DFT results

With HSE06, we obtain for ordered Ge2.5Si0.5N4 (R-3m) a computed minimum vertical band gap of 3.467 eV. Calculations on NaNbO2 (P3m1) with PBE yield a volume per atom of 11.7 Å^3/atom. When NaNbO2 (P63/mmc) is measured, the volume is 11.01 Å³/atom (diffraction). With PBEsol, we obtain for a two-dimensional crystal of Bi5SbSeTe8 (uniaxial strain ε_xx = -0.75%, x ∥ shortest lattice vector) a conduction band minimum below the vacuum level of 4.49 eV. Calculations on InSc2Y2N5 (R3m) (+1.5% equibiaxial strain in (0001), other strain components zero) with PBEsol yield a hole effective mass (harmonic mean over directions) of 0.606 m0, an E_strain of 7.859 meV/atom and a mean in-plane stress (negative in compression) of 6.550 GPa.